Computed values

Within r2SCAN-L, Cs₂NiPdSe₄Tl₂ [Pmn2₁, no. 31] (superlattice, 2/2 stacking) (remark: doubtful: it includes the strain energy of another functional's geometry) is found to have a formation energy of -0.7 eV per atom.
LiYbAg2SbP [P3m1] (1 + 1 superlattice) was studied in PET-OMat-S (machine-learned potential), where its shear modulus (VRH average) equals 26.18 GPa, its Hill Young's modulus EH equals 69.99 GPa, its maximum zone-centre phonon frequency ω_max of the modelled cell equals 340.6 cm^-1, its ν_VRH equals 0.337, its longitudinal sound velocity vl (polycrystalline) equals 3.706 km s⁻¹ and its vt (polycrystal) equals 1.838 km s⁻¹.
Within SCAN+rVV10, Sb₃Te₂ [R-3m, no. 166] (remark: doubtful: it includes the strain energy of another functional's geometry) is found to have a formation energy of 0.0 eV per atom.
zircon-type O₄PSc [I4₁/amd, no. 141] was studied in HSE06, where its computed band gap Eg equals 6.7 eV. Experiment gives it a band gap of 7.2 eV.